Compound, Space group, Case, experimental value, Method, Remark, Result
orthorhombic caesium lead bromide, "Pnma, #62", -, "a = 8.258 Å (powder XRD, on the paper's own axes), density = 4.87 g/cm³ (orthorhombic, 300 K)", PBEsol, -, lattice parameter a 9.680 angstrom; b 4.543 angstrom; c 16.65 angstrom; ρ 5.260 g/cm³; nearest-neighbor distance averaged over all atoms 3.084 angstrom; shortest Br–neighbor distance in the first coordination shell 2.856 angstrom
GeSi2N4, P21/m, -, -, PET-MAD-S 1.6 (machine-learned potential), -, volume 11.0 Å^3/atom
Sn2TiSe6, "C2/m, #12", -1.5% [010] uniaxial strain, -, PBE+D3(BJ), -, lattice parameter a 13.44 angstrom; b 3.677 angstrom; c 8.858 angstrom; ρ 5.876 g/cm³; nearest-neighbor distance averaged over all atoms 2.632 angstrom; shortest Ti–neighbor distance in the first coordination shell 2.576 angstrom
high quartz (silicon(IV) oxide), -, -, -, PBEsol, doubtful, directionally averaged hole effective mass (harmonic mean) 2.678 m_0
Mg2PBr, "R3m, #160", -, -, PBE+D3(BJ), -, G_Hill 11.24 GPa; E_VRH 30.18 GPa; elastic stiffness constant C11 69.73 GPa; elastic stiffness constant C12 40.51 GPa; elastic stiffness constant C13 14.73 GPa
ordered AlSe0.5S0.5, "P-6m2, #187", -, -, LDA, -, calculated Eg^dir 2.230 eV
magnesium telluride (MgTe), "F-43m, #216", -, -, PBE, -, "Voigt-Reuss-Hill Poisson ratio ν_VRH 0.288; longitudinal sound velocity vl (polycrystalline) 3.887 km s⁻¹; speed of sound (shear waves, polycrystal) 2.121 km s⁻¹; ΘD (elastic) 214.9 K"
anatase-type SnO2, I41/amd, +1% uniaxial strain along [001], -, LDA, -, strain energy 0.471 meV/atom; stress along the uniaxial loading direction (positive for tension) 1.336 GPa
HfBaO2F2, "R3m, #160", at 3 GPa, -, PBE, -, relative change in volume ΔV/V0 -2.495 %
CSi2, Cm, -, -, PET-OMat-S (machine-learned potential), -, volume 13.1 Å^3/atom
BiFeSrBaO6, "F-43m, #216", at 8 GPa, -, PBE, not the ground state, net spin moment 0.29 Bohr magnetons per atom
cubic potassium chlorostannate, -, (001) in-plane biaxial strain of +2.25%, -, PBEsol, -, calculated energy gap 2.34 eV